CoTa2O6 (space group P321) / HSE / theoretical smallest direct band-gap energy Eg,dir 3.98 eV / theoretical band gap with SOC 3.84 eV [expt.: CoTa2O6 (P42/mnm): optical gap = 3.22 eV (taking the gap as direct, at an unstated temperature, by diffuse reflectance, on a powder)]
tetragonal BiTh₂N₂ (space group I4/mmm, No. 139) / r²SCAN / real part of the dielectric function at 633 nm 5.8 / optical dielectric constant (imaginary part, 633 nm) 1.0
monoclinic C₇H₁₀F₆O₄ (space group C2/c, No. 15) / HSE / theoretical band gap Eg 8.12 eV
NiSBr (space group Pmmn) / r²SCAN+rVV10 / plasma frequency 2.03 eV / Fermi velocity vF (rms) 2.44 ×10⁵ m/s / ρλ 35.1 ×10⁻¹⁶ Ω m² / lowest free-carrier plasma energy 1.02 eV / maximum Drude plasma frequency 2.72 eV / electrical resistivity times electron mean free path (ρ·λ) for transport along the best axis 24.4 ×10⁻¹⁶ Ω m²
tetragonal Y₂TiFeSi₂ (space group P-4m2, No. 115) / r²SCAN / main component Vzz of the EFG tensor at Y -0.52 ×10²¹ V/m² / EFG asymmetry (Y) 0.52 / main component Vzz of the EFG tensor at Ti -0.14 ×10²¹ V/m² / EFG asymmetry (Ti) 0.51 / Ti quadrupolar coupling magnitude 0.859 MHz / highest ν_NQR(Ti) 0.179 MHz
orthorhombic Sb₂Te (space group Cmcm, No. 63) / r²SCAN+rVV10 / number of 5p electrons per tellurium atom in filled states 4.1 / occupied Te 5p band center relative to the Fermi level -3.24 eV
monoclinic Ag₈Zn₂Al (space group C2/m, No. 12) / r²SCAN / formation energy -0.02 eV atom⁻¹
orthorhombic Li₂Mg₃F₈ (space group Cmce, No. 64) / r²SCAN / hole effective mass along [010] 2.4 m_0 / m*h,∥c 26 m_0 / mh* (∥ a) 26 m_0
monoclinic Cs₇Fe₂O₈ (space group P2₁/c, No. 14) / r²SCAN+U / formation energy -1.52 eV atom⁻¹
Ti5Zn2Ga (space group I4/mmm) / r²SCAN / average Bader charge of Ti 0.72 e / average Bader charge of Zn -0.99 e / average Bader charge of Ga -1.60 e
orthorhombic GdNiGe₂ (space group Cmcm, No. 63) / r²SCAN / average Bader volume of Gd 17.7 Å³ / average Bader volume of Ni 14.2 Å³ / average Bader volume of Ge 19.7 Å³
hexagonal Ru₃Rh (space group P6₃/mmc, No. 194) / r²SCAN / bandwidth of hyperbolic dispersion 0.00 eV / avg. Im ε_inter for λ from 800 to 2500 nm 55
Ni7Ge4 (space group P-6m2) / r²SCAN / number of 3d electrons per nickel atom in filled states 8.9 / occupied Ni 3d band center relative to the Fermi level -2.20 eV / number of 4s electrons per germanium atom in filled states 1.5 / occupied Ge 4s band center relative to the Fermi level -9.76 eV / number of 4p electrons per germanium atom in filled states 3.0 / occupied Ge 4p band center relative to the Fermi level -4.54 eV
Zr6MoIr5 (space group Cmmm) / r²SCAN / real part of the dielectric function at 633 nm 2.2 / optical dielectric constant (imaginary part, 633 nm) 23
orthorhombic RhAg₂Zn₃ (space group Cmmm, No. 65) / r²SCAN / imaginary part of the interband dielectric function at 0.5 eV 82 / imaginary part of the interband dielectric function at 0.75 eV 39 / imaginary part of the interband dielectric function at 1 eV 27 / imaginary part of the interband dielectric function at 1.25 eV 20 / imaginary part of the interband dielectric function at 1.5 eV 15 / imaginary part of the interband dielectric function at 2 eV 10
monoclinic MgFeSnF₆ (space group C2, No. 5) / r²SCAN+U / net magnetic moment μ 0.44 μB per atom
monoclinic PbNi(SO₄)₂ (space group C2/m, No. 12) / r²SCAN+U / n-type DOS effective mass 8.0 m_0 / NC (300 K) 5.7e+20 per cm³ / E(next same-spin CB) − E(lowest CB) 0.04 eV / hole effective mass 4.6 m_0 / effective hole mass for density of states calculations 5.0 m_0 / effective DOS Nv (T = 300 K) 2.8e+20 per cm³
tetragonal Ag₂AuSb (space group I4/mmm, No. 139) / r²SCAN / bandwidth of hyperbolic dispersion 0.00 eV / avg. Im ε_inter for λ from 800 to 2500 nm 40
hexagonal Cu₆InSn (space group P-6m2, No. 187) / r²SCAN / DOS at the Fermi level (SOC included) 0.29 per eV per atom
orthorhombic Ca₈Pd₂Au₃ (space group Cmmm, No. 65) / r²SCAN / g(EF) 0.54 per eV per atom
orthorhombic ordered V₃In₀.₂₅Al₀.₇₅ (space group Pmmm, No. 47) / r²SCAN / average Bader volume of V 13.8 Å³ / average Bader volume of In 21.3 Å³ / average Bader volume of Al 15.9 Å³
monoclinic Sc₂Co₂Sn₂C (space group C2/m, No. 12) / r²SCAN / ρ × λ (worst axis) 34.8 ×10⁻¹⁶ Ω m²
tetragonal K₂CaYbBi₂ (space group P-4m2, No. 115) / r²SCAN+rVV10 shifted to the HSE06 gap / n∞ 2.53 / ε_inf 6.38 / refractive index at a wavelength of 589 nm 2.52 / birefringence Δn at long wavelengths 0.114 / Δn(589 nm) 0.013 / direct absorption onset at α = 1 μm⁻¹ 1.54 eV
Ni2Pt2GeSi (space group P4mm) / r²SCAN / imaginary part of the interband dielectric function at 0.5 eV 32 / imaginary part of the interband dielectric function at 0.75 eV 26 / imaginary part of the interband dielectric function at 1 eV 30 / imaginary part of the interband dielectric function at 1.25 eV 33 / imaginary part of the interband dielectric function at 1.5 eV 32 / imaginary part of the interband dielectric function at 2 eV 20